At the r²SCAN level, the (010) surface of YbH2O2Cl in P21/m (3.5 Å film) shows an E_vac − EF of 6.7 eV.
According to WC, the (100) surface of Ni2MnGa in I4/mmm (3.7 Å film) has an E_vac − EF of 4.2 eV.
At the HSE06 level, the (110) surface of V2In in I4/mmm (4.5 Å film) shows an E_vac − EF of 4.5 eV.
According to HSE12s, SrScPt2Zn(100) in I-4m2, no. 119 (film 10.4 angstroms in thickness) has an E_vac − EF of 3.5 eV.
According to r²SCAN, AuZn4Ga(110) in P4/mmm, no. 123 (film 4.8 angstroms in thickness) (remark: doubtful) has an E_vac − EF of 4.5 eV.
At the GGA-PBEsol level, Nb2IrPd(110) in P4/mmm, no. 123 (film 7.9 angstroms in thickness) shows an E_vac − EF of 4.3 eV.
At the r²SCAN level, Pu2Ni2Sn(100) in P4/mbm, no. 127 (film 7.0 angstroms in thickness) (remark: not the ground state) shows an E_vac − EF of 3.0 eV.
At the r2SCAN+rVV10 level, Ni2SnAs(001) in Pmmn, no. 59 (film 13.0 angstroms in thickness) shows an E_vac − EF of 4.6 eV.
At the r2SCAN+rVV10 level, Pd2Se3(0001) in R-3c, no. 167 (film 10.9 angstroms in thickness) shows an E_vac − EF of 5.4 eV.
At the GGA-PBEsol level, D024 TiPt3(0001) (film 11.2 angstroms in thickness) shows an E_vac − EF of 5.3 eV. Experiment gives TiPt3 (Pm-3m) a work function of 5.02 eV (single crystal, (111) face, ultraviolet photoelectron spectroscopy).
According to PBEsol+SOC, IrCo2Ga(110) in F-43m, no. 216 (film 4.1 angstroms in thickness) has an E_vac − EF of 4.9 eV.
According to BLYP, Zr5NbC5(100) in C2/m, no. 12 (film 14.7 angstroms in thickness) has an E_vac − EF of 2.6 eV.